DFT results

monoclinic tin monosulfide (P2₁/m) | rev-vdW-DF2 | lattice parameter a 4.087 angstrom | lattice constant b 4.098 angstrom | c lattice constant 6.120 angstrom | crystal density 5.185 g/cm^3 | nearest-neighbor distance averaged over all atoms 2.601 angstrom | mean separation ⟨d⟩ between sulfur and its 5 closest neighbors 2.846 angstrom [measured: SnS (Pnma): density 5.08 g/cm³ (288 to 298 K)]
monoclinic Hf₂WTiO₈ (Pm), point defect Nb_Hf (site 1 of 2), 1/4 substitution | DFT (PBEsol) | lattice parameter a 4.767 angstrom | lattice constant b 3.053 angstrom | c lattice constant 9.527 angstrom | average bond length at the dopant site (6 nearest neighbors) 2.003 angstrom | volume change per atom -0.817 %
AgCu₄Al₂, (100) film, film thickness ~8 Å, plane indexed on the ordered lattice | DFT (PBEsol) | lattice parameter a 3.010 angstrom | lattice constant b 19.93 angstrom | nearest-neighbor distance averaged over all atoms 2.492 angstrom | height difference Δz between the highest and lowest atoms 6.102 angstrom
trigonal InSiTe₃ (P3̄1m) | r²SCAN+D3(BJ) | lattice parameter a 7.072 angstrom | c lattice constant 7.234 angstrom
tetragonal CdHg₂Te₃ (I4̄m2), point defect Au_Hg, 1/10 substitution | DFT (r2SCAN) | lattice parameter a 4.629 angstrom | c lattice constant 19.55 angstrom | average bond length at the dopant site (4 nearest neighbors) 2.725 angstrom | volume change per atom -1.463 %
cubic Ta₄GaTe₄Se₄ (F4̄3m) | DFT (r2SCAN) | lattice parameter a 10.96 angstrom [measured: a = 10.842 Å (295 K, diffraction)]
Sc4ZrRh5 (P4/mmm) | DFT (r2SCAN) | lattice parameter a 3.191 angstrom | c lattice constant 16.51 angstrom | crystal density 7.762 g/cm^3 | nearest-neighbor distance averaged over all atoms 2.786 angstrom | shortest interatomic distance 2.769 angstrom
cubic NiCuTe (F4̄3m) | DFT (r2SCAN) | lattice parameter a 5.826 angstrom
tetragonal Co₂Pt₄AuCu (P4mm) | DFT (PBEsol) | lattice parameter a 2.716 angstrom | c lattice constant 14.97 angstrom
tetragonal BaMg₂PtAu (I4mm) | DFT (r2SCAN) | lattice parameter a 4.410 angstrom | c lattice constant 12.29 angstrom
trigonal NbFe₈Al₃ (P3m1) | DFT (r2SCAN) | lattice parameter a 4.803 angstrom | c lattice constant 7.769 angstrom
orthorhombic W₉SnPt₁₇ (Imm2) | DFT (r2SCAN) | lattice parameter a 8.328 angstrom | lattice constant b 11.98 angstrom | c lattice constant 8.320 angstrom
cubic ytterbium dodecaboride (Fm3̄m) | DFT (r2SCAN) | lattice parameter a 7.463 angstrom | crystal density 4.837 g/cm^3 | nearest-neighbor distance averaged over all atoms 1.796 angstrom | shortest interatomic distance 1.715 angstrom [measured: a = 7.463 Å (293 K, diffraction), density 4.824 g/cm³ (UB12 type)]
orthorhombic NbMoCo₆ (Pmm2), point defect Fe_Mo, 1/4 substitution | DFT (r2SCAN) | lattice parameter a 4.165 angstrom | lattice constant b 4.988 angstrom | c lattice constant 4.566 angstrom | average bond length at the dopant site (12 nearest neighbors) 2.554 angstrom | volume change per atom -0.194 %
hexagonal MnCoGe (P6₃/mmc), point defect Pb_Ge, 1/12 substitution | DFT (PBEsol) | lattice parameter a 4.056 angstrom | c lattice constant 5.059 angstrom | average bond length at the dopant site (11 nearest neighbors) 2.644 angstrom | volume change per atom 2.445 %
InGaSTe (P-6m2), Bi substituting for Te, 1 in 8 | r²SCAN+D3(BJ) | lattice parameter a 3.922 angstrom | c lattice constant 16.95 angstrom | average bond length at the dopant site (3 nearest neighbors) 2.892 angstrom | volume change per atom -0.307 %
monoclinic CdHg₃ZnS₅ (Cm) | DFT (r2SCAN) | lattice parameter a 7.093 angstrom | lattice constant b 4.094 angstrom | c lattice constant 17.07 angstrom
D022 titanium trialuminide (I4/mmm), point defect Hg_Al (site 1 of 2), 1/27 substitution | DFT (r2SCAN) | lattice parameter a 3.842 angstrom | c lattice constant 8.587 angstrom | average bond length at the dopant site (12 nearest neighbors) 2.867 angstrom | volume change per atom 1.255 %
Ti2MoC3 (Pnma) | DFT (r2SCAN) | lattice parameter a 6.126 angstrom | lattice constant b 4.331 angstrom | c lattice constant 9.180 angstrom | crystal density 6.210 g/cm^3 | nearest-neighbor distance averaged over all atoms 2.123 angstrom | shortest interatomic distance 2.082 angstrom
monoclinic Cu₂In₂S₃Te (C2), point defect I_S (site 1 of 2), doped with 16.7% iodine | DFT (r2SCAN) | lattice parameter a 13.11 angstrom | lattice constant b 5.844 angstrom | c lattice constant 5.793 angstrom | average bond length at the dopant site (4 nearest neighbors) 2.918 angstrom | volume change per atom 7.518 %
chalcopyrite copper indium diselenide (I4̄2d), point defect As_In, doped with 25% arsenic | DFT (r2SCAN) | lattice parameter a 5.817 angstrom | c lattice constant 11.60 angstrom | average bond length at the dopant site (4 nearest neighbors) 2.637 angstrom | volume change per atom -0.107 %
cubic Nb₃Bi (Pm3̄n), point defect Cd_Bi, 1/8 substitution | DFT (r2SCAN) | lattice parameter a 5.347 angstrom | average bond length at the dopant site (12 nearest neighbors) 2.972 angstrom | volume change per atom -0.266 %
orthorhombic Ca₂LaTaN₄ (Pmn2₁) | DFT (r2SCAN) | lattice parameter a 7.707 angstrom | lattice constant b 6.747 angstrom | c lattice constant 5.415 angstrom
Ga8PAs4Sb3 (Cm) | DFT (r2SCAN) | lattice parameter a 26.93 angstrom | lattice constant b 4.118 angstrom | c lattice constant 7.124 angstrom